Simulation summary

Compound & Space group & System & measured & Theory & Remark & Result \\
\hline
B1 magnesium selenide & - & +1.8% [110]/[001] shear strain & - & GGA-PBEsol & - & energy difference ΔE with respect to the unstrained lattice 0.883 meV atom⁻¹; shear stress 0.777 GPa \\
Mg4Zn2GeO8 & I4/mmm & - & - & r2SCAN+D3(BJ)-ATM & - & maximum zone-centre phonon frequency ω$_{max}$ of the modelled cell 625.1 cm-1; mixing energy relative to Mg$_{6}$GeO$_{8}$ and Zn$_{6}$GeO$_{8}$ in the Fm-3m structure -2.675 meV atom⁻¹ \\
hexagonal NbNiSi & P6$_{3}$mc & - & - & GGA-PBEsol & - & ρ$_{0λ}$ within the basal plane 38.68 10⁻¹⁶ Ω m²; bulk resistivity × MFP, c direction 9.818 10⁻¹⁶ Ω m²; isotropic Poisson ratio (VRH) 0.297; longitudinal acoustic velocity (polycrystalline average) 6.676 km/s; v$_{t}$ (polycrystal) 3.590 km/s; Debye temperature derived from elastic moduli 501.0 K \\
orthorhombic indium monosulfide & Pnnm & - & volume = 23.29 Å³/atom (diffraction) & PBEsol+D3 & doubtful: it relaxed to a cell whose proportions differ from the given one's by over 8% & atomic volume 22 Å^3/atom \\
tetragonal NaLi$_{2}$BrI$_{2}$ & I4/mmm & external pressure of 2 GPa & - & WC & - & theoretical electronic band gap 4.1 eV \\
hexagonal ZnMoN$_{2}$ & P6$_{3}$mc & +3% equibiaxial strain in (10-10) & - & r2SCAN+rVV10 & - & theoretical electronic band gap 0.0 eV \\
monoclinic Mg$_{3}$Hg$_{2}$Se$_{3}$Te$_{2}$ & Cm & - & - & GGA-PBEsol & - & atomic volume 30 Å^3/atom \\
trigonal Al$_{4}$As$_{3}$Sb & P3m1 & - & - & SG4 & - & atomic volume 24 Å^3/atom \\
tetragonal MgTl$_{2}$Se$_{4}$ & P-42m & - & - & GGA-PBEsol & doubtful: the gap is so narrow that the bands may be inverted & directionally averaged hole effective mass (harmonic mean) 0.114 m0 \\
tetragonal Rb$_{2}$TeBr$_{5}$Cl & I4 & - & - & r2SCAN+D3(BJ)-ATM & - & m$_{e}$* 0.49 m0 \\
orthorhombic GaBAsSb & Pmm2 & - & - & GGA-PBEsol & - & wavenumber of the lowest-lying optical phonon at the Brillouin zone centre (negative if imaginary) 65.44 cm-1 \\
NaPd2 & Fd-3m & - & - & r²SCAN & - & λ 0.190; conduction-electron mean free path at room temperature 14.20 nm \\
ScCu2GaO4 & P-3m1 & +2.25% biaxial strain in the (0001) plane & - & GGA-PBEsol & - & wavenumber of the lowest-lying optical phonon at the Brillouin zone centre (negative if imaginary) 49.24 cm-1; average lattice thermal conductivity at room temperature 11.01 W/(m K); 300 K lattice thermal conductivity (LTC) transverse to the c axis 8.982 W/(m K); lattice contribution to the c-axis thermal conductivity at room temperature 15.06 W/(m K); average κ$_{L}$ at room temperature (isotopically pure) 11.15 W/(m K) \\
tetragonal YTiHfIr$_{2}$ & I-4m2 & with the lattice vectors of YTiNbIr$_{2}$ & - & HSE & - & N(E) within ~0.2 eV of E$_{F}$ 0.652 states/eV per atom \\
trigonal MgHg$_{2}$Zn$_{3}$Te$_{6}$ & P3m1 & - & - & PET-OMAD-S+D3(BJ) (machine-learned potential) & - & wavenumber of the lowest-lying optical phonon at the Brillouin zone centre (negative if imaginary) 12.59 cm-1 \\
monoclinic AgHTe & P2$_{1}$/m & with the lattice vectors of NaHTe & - & r²SCAN & without LO-TO splitting & highest Γ-point phonon frequency 1907 cm-1 \\
tetragonal Au$_{2}$HgGeTe$_{4}$ & I-42m & - & - & MVS & doubtful: the gap is so narrow that the bands may be crossed or inverted & theoretical E$_{g}$^dir 0.055 eV \\
Sc2GeN & P63/mmc & - & - & HSE & without LO-TO splitting & highest Γ-point phonon frequency 485 cm-1 \\
tetragonal TiNiIrSn & I-4m2 & with the lattice vectors of TiIrRhSn & - & r²SCAN & - & net spin moment 0.3 μB per atom \\
Ni6SiSb & P4/mmm & - & - & HSE & - & C$_{33}$ 296.5 GPa; C$_{44}$ 98.35 GPa; isotropic Poisson ratio (VRH) 0.322; longitudinal acoustic velocity (polycrystalline average) 5.912 km/s; v$_{t}$ (polycrystal) 3.032 km/s; Debye temperature derived from elastic moduli 449.0 K \\
Ta2V2C3 & R3m & - & - & GGA-PBEsol & doubtful & 300 K lattice-scattering resistivity in the basal plane 80.16 μΩ cm; c-axis resistivity due to electron-phonon scattering at room temperature 151.9 μΩ cm; λ 0.616; conduction-electron mean free path at room temperature 3.505 nm \\
triclinic Sn$_{3}$Pb$_{5}$O$_{12}$ & P1 & +0.5% equibiaxial strain in (001) & - & GGA-PBEsol & doubtful & static ε$_{r}$ 28 \\
rhombohedral AcKSe$_{2}$ & R-3m & biaxially strained by -3% in the (0001) plane, cell otherwise fixed & - & GGA-PBEsol & - & energy difference ΔE with respect to the unstrained lattice 17.29 meV atom⁻¹; average in-plane stress (tensile positive) -2.925 GPa \\
2H-ScCuO$_{2}$ & P6$_{3}$/mmc & uniaxial strain ∥ [0001]: +2%, transverse dimensions constant & unstrained ScCuO2 (phase not stated): optical gap = 3.3 eV & GGA-PBEsol & - & theoretical electronic band gap 2.3 eV \\